Simulation summary

Within DFT-LDA, trigonal AcO6ScTe in P312, No. 149 is found to have a calculated minimum direct energy gap of 3.004 eV. Within HSE, an α-dititanium trioxide(11-20) slab (7.6 Å film) is found to have a calculated minimum direct energy gap of 0.903 eV. Within HSE, the (100) surface of KP in P212121 (15.0 Å film) (remark: doubtful: the gap is so narrow that the bands may be crossed or inverted) is found to have a calculated minimum direct energy gap of 0.028 eV. an orthorhombic Al2In3N2P3(100) slab in Imm2, No. 44 (5.6 Å film) was studied in GGA-PBEsol, where its calculated minimum direct energy gap equals 0.438 eV. Within HSE12, trigonal GaGeSbSe in P3m1, No. 156 (remark: doubtful: the result may owe much to the strain of another method's geometry) is found to have a calculated minimum direct energy gap of 1.232 eV and a harmonic mean of the directional hole effective masses of 0.383 m₀. Within HSE06+D3, a 2D sheet of monoclinic ordered ZrS1.75Se0.25 in Cm, No. 8 (1 layer) is found to have a calculated minimum direct energy gap of 1.816 eV. monoclinic Ag2Br4Pb in C2/m, No. 12 was studied in HSE, where its calculated minimum direct energy gap equals 3.768 eV. Within GGA-PBEsol, a tetragonal BiIn2P(110) slab in I-42d, No. 122 (6.7 Å film) (remark: doubtful: the gap is so narrow that the bands may be crossed or inverted) is found to have a calculated minimum direct energy gap of 0.402 eV. Experiment gives YNbO4 (monoclinic fergusonite, C2/c) a band gap of 4.56 eV (powder, 300 K, diffuse reflectance). monoclinic yttrium orthoniobate in P2/c, No. 13 was studied in DFT-LDA, where its calculated minimum direct energy gap equals 3.628 eV. Experimentally, MgZn2O3 (alloy, P63mc) has a band gap of 3.99 eV (film, optical transmission). MgZn2O3 in P-3m1 was studied in r²SCAN, where its calculated minimum direct energy gap equals 2.622 eV. rhombohedral BrHHfSe in R3m, No. 160 was studied in DFT-LDA, where its calculated minimum direct energy gap equals 2.049 eV. orthorhombic AsGaIn4P4 in Imm2, No. 44 was studied in HSEsol, where its calculated minimum direct energy gap equals 1.153 eV. The (110) surface of InGaNAs in Pmc21 (9.9 Å film) was studied in HSE, where its calculated minimum direct energy gap equals 1.430 eV. Within GGA-PBEsol, monoclinic CdHgTe4Zn2 in Cm, No. 8 is found to have a calculated minimum direct energy gap of 0.416 eV. Within SCAN+rVV10, triclinic I2PdSe in P-1, No. 2 is found to have a calculated minimum direct energy gap of 0.546 eV. a monoclinic Cu2HfS4Tl2(010) slab in C2/m, No. 12 (5.6 Å film) was studied in GGA-PBEsol, where its calculated minimum direct energy gap equals 0.806 eV. Within GW (G0W0 from r2SCAN), a tetragonal ordered SrSe0.8Te0.2(100) slab in I4/m, No. 87 (9.9 Å film) is found to have a calculated minimum direct energy gap of 4.168 eV. trigonal INaO6Pd in P312, No. 149 was studied in HSE, where its calculated minimum direct energy gap equals 3.402 eV. a hexagonal AsCa2Cu2P(11-20) slab in P-6m2, No. 187 (4.1 Å film) was studied in N12-SX, where its calculated minimum direct energy gap equals 1.775 eV. The (110) surface of Tl2TeCl2Br4 in C2/m (11.9 Å film) was studied in HSE, where its calculated minimum direct energy gap equals 3.240 eV. tetragonal AgLaOSe in P4/nmm, No. 129 was studied in HISS+SOC, where its calculated minimum direct energy gap equals 2.457 eV and its harmonic mean of the directional hole effective masses equals 0.515 m₀. Within r²SCAN, a rhombohedral Cd2Hg2STe3(11-20) slab in R3m, No. 160 (4.5 Å film) is found to have a calculated minimum direct energy gap of 1.854 eV. a tetragonal germanium ditelluride(110) slab in I-42d, No. 122 (8.3 Å film) was studied in HSE, where its calculated minimum direct energy gap equals 0.526 eV. orthorhombic Cd4HgS4Te in Imm2, No. 44 was studied in DFT-LDA, where its calculated minimum direct energy gap equals 0.196 eV. a monoclinic AsBa2HgSb(010) slab in P21/m, No. 11 (14.1 Å film) was studied in HSE, where its calculated minimum direct energy gap equals 1.379 eV. a chalcopyrite Ga0.5Al0.5As(110) slab (10.0 Å film) was studied in GGA-PBEsol, where its calculated minimum direct energy gap equals 1.230 eV. Experimentally, bulk ZrTiO4 (alloy, Pbcn) has a band gap of 3.65 eV (diffuse reflectance at room temperature). The (100) surface of ZrTiO4 in P-421m (9.4 Å film) was studied in HSE, where its calculated minimum direct energy gap equals 4.603 eV. The (11-20) surface of Pb3SSe2 in P-3m1 (8.5 Å film) was studied in optB86b-vdW, where its calculated minimum direct energy gap equals 1.257 eV. A 2D sheet of orthorhombic GeTe4Ti in Cmc21, No. 36 (1 layer) was studied in HISS+SOC, where its calculated minimum direct energy gap equals 1.079 eV. monoclinic STeW in Pm, No. 6 was studied in r2SCAN+D3(BJ), where its calculated minimum direct energy gap equals 1.268 eV. Within SCAN+rVV10, orthorhombic plumbic oxide in Pnnm, No. 58 (remark: doubtful: the gap is so narrow that the bands may be crossed or inverted) is found to have a calculated minimum direct energy gap of 0.123 eV. Within HISS+SOC, a monoclinic AgAlCdTe3(010) slab in Cm, No. 8 (6.6 Å film) is found to have a calculated minimum direct energy gap of 2.053 eV.